Simulation summary

Formula, Space group, Case, Method, Remark, Result, measured
Ti4O5, I4/m, "biaxially strained by +2% in the (001) plane, cell otherwise fixed", HSE12s, -, computed E_g 0.0 eV, -
orthorhombic potassium metaaluminate, -, +1.6% (001) biaxial strain, DFT (r2SCAN), -, lattice parameter a 5.505 Å; lattice parameter b 11.06 Å; cell parameter along the c axis 15.25 Å; density 2.806 g/cm^3; mean nearest-neighbour distance 2.006 Å; shortest O nearest-neighbour distance 1.758 Å, "KAlO2 (Pbca): a = 5.433, b = 10.924, c = 15.469 Å (295 K, Guinier-Hägg X-ray powder diffraction, on the paper's own axes)"
ytterbium orthoarsenate (YbAsO4), I4_1/amd, +3% axial strain along [001] at fixed cross-section, DFT (PBEsol), -, m_e* 0.41 m₀, -
RbPb2F5, I4/mmm, -, DFT (LDA), -, hole effective mass (harmonic mean over directions) 1.052 m₀, -
A15 triniobium aluminide, Pm-3n, -, rVV10, -, N(E) within ~0.2 eV of E_F 1.584 states/eV per atom, -
Mn3Pd4In, I4/mmm, -, mBEEF, not the ground state, magnetization M 1.7 μ_B/atom, -
Sc5AsS4, Immm, -, hybrid DFT (HSE06), -, atomic volume 18 Å3/atom, -
MnFe, R-3m, -, PET-OMat-S (machine-learned potential), -, enthalpy of formation 0.0 eV/atom, -